Computed values

In the lab, unstrained SiO2 (P3121) shows a band gap of 8.6 eV (XPS valence edge plus core-level electron energy loss onset). GLLB-SC gives coesite (SiO$_{2}$) (-4.5% biaxial strain in the (001) plane, other dimensions held) a calculated band gap of 10.0 eV. WC+SOC gives GaAlPAs [R3m] (+1% biaxial strain in the (11-20) plane, other dimensions held) a calculated band gap of 1.1 eV. AM05 gives Ti$_{4}$CN$_{3}$ [Cmmm] a calculated band gap of 0.0 eV. In the lab, Sr2SnO4 (Cmce) shows an optical gap of 4.6 eV (roughly, at an unstated temperature, by optical absorption). HSE06@PBE predicts that Ruddlesden-Popper Sr2SnO4 [I4/mmm] has a calculated band gap of 4.1 eV. In experiments on unstrained GaP0.5As0.5 (alloy, F-43m), the band gap is 2.05 eV. GW (G0W0 from PBE) predicts that CuAu-ordered Ga$_{2}$PAs (+1% biaxial strain in the (001) plane, other dimensions held) has a calculated band gap of 1.1 eV. In the lab, InGa3N4 (alloy, P63mc) shows a band gap of 2.55 eV (film, 105 nm, 295 K, optical transmission). PBE gives InGa3N4 [Cm] (+1.5% biaxial strain in the (100) plane) a calculated band gap of 0.7 eV. mBJ gives ScNaF4 [R-3m] (on the lattice of ScCuF4) a calculated band gap of 7.1 eV. GW (G0W0 from PBE) gives Mg$_{2}$GeSiO$_{6}$ [R3] a calculated band gap of 7.2 eV.